Calculated properties

| crystal | space group | case | method | remark | result | observed |
|---|---|---|---|---|---|---|
| WCoB | Pnma | - | DFT (PBE) | - | net magnetic moment 0.00 μB per atom | - |
| As$_{2}$AlB$_{3}$N$_{6}$ | P3m1 | - | GFN1-xTB (tight binding) | - | volume 10.7 Å³ per atom | - |
| W6FeNi | Pm-3 | - | DFT (PBEsol) | doubtful: it includes the strain energy of another functional's geometry | formation energy 0.13 eV per atom | - |
| hexagonal gallium nitride | - | 16 GPa | HSE06@PBE | - | calculated band gap 3.81 eV | GaN (hexagonal, P63mc) at ambient pressure: band gap = 3.4 eV |
| NbMoO$_{5}$ | Amm2 | 4 GPa | HSEsol | - | net magnetic moment 0.10 μB per atom | - |
| TiNb$_{2}$TaC$_{4}$ | P2/m | - | DFT (PBEsol) | without LO-TO splitting | highest zone-center phonon frequency 721 cm⁻¹ | - |
| Cd2SSe | P-6m2 | +2.4% biaxial strain in the (0001) plane, other dimensions held | PBEsol+D3(BJ) | - | lowest optical phonon at the zone centre (negative if imaginary) 63.70 cm⁻¹ | - |
| Ca3Mg3N4 | P2/m | - | PET-OMat-S (machine-learned potential) | - | lowest optical phonon at the zone centre (negative if imaginary) 43.57 cm⁻¹ | - |
| FePd$_{3}$ | Pm-3m | same cell size and shape as FeNi$_{3}$ | revPBE | - | density of states at the Fermi level 0.863 states/eV per atom; mean Fermi velocity 3.011 10⁵ m/s; spin polarisation near the Fermi level -49.97 %; largest spin moment on one atom 2.960 μB | unstrained FePd3 (AuCu3 type, Pm-3m): ordered moment = 2.73 μB (for Fe, literature value, atomic order possibly incomplete) |
| LaB6 | Pm-3m | +0.75% uniaxial strain along [001] | SCAN | - | calculated band gap 0.00 eV | - |
| Ti2CGe MAX phase | P63/mmc | +3% uniaxial strain along [0001], other dimensions held | DFT-LDA | doubtful | density of states within about 0.2 eV of the Fermi level 0.427 states/eV per atom | - |
| CaF2-type nickel disilicide | - | - | DFT (PBE) | - | volume 13.5 Å³ per atom | volume = 13.17 Å³/atom (diffraction) |
| RhCo | P-6m2 | - | SCAN | - | net magnetic moment 1.34 μB per atom | - |
| α-tin selenide | Pnma | - | DFT-LDA | - | lowest optical phonon at the zone centre (negative if imaginary) 33.51 cm⁻¹ | - |
| Ni$_{4}$GeSi | P-6m2 | 2.5 GPa | DFT (PBE) | - | volume 11.4 Å³ per atom | - |
| In$_{4}$AlAsSb$_{4}$ | R3m | - | DFT (PBE) | - | volume 33.8 Å³ per atom | - |